First-principles data

r2SCAN+D3(BJ) gives a freestanding sheet of TiCl₂ [Fmm2] (1 layer) a conduction band minimum below the vacuum level of 3.3 eV.
r2SCAN+SOC predicts that the (001) surface of Ti2Fe [I4/mmm] (9.4 Å film) (remark: doubtful) has a D(E) averaged from about 0.2 eV below to about 0.2 eV above EF of 0.817 states/eV per atom, a maximum local spin moment of 1.484 μ_B and a largest single-atom μ_orb (magnitude) of 0.022 μ_B.
GW (G0W0@r2SCAN) gives K_Ca in Ca₄Bi₆O₁₃ [Pm] (1 in 8) (remark: doubtful) a theoretical widest DOS gap near the Fermi level EF of 1.618 eV. Measurements on undoped Ca4Bi6O13 (Amm2) find a band gap of 2.82 eV (powder, diffuse reflectance).
GGA-PBEsol gives a (0 1 0)-oriented GaAlS₃ surface [Pnma] (3.6 Å film) a theoretical minimum direct band gap of 2.537 eV.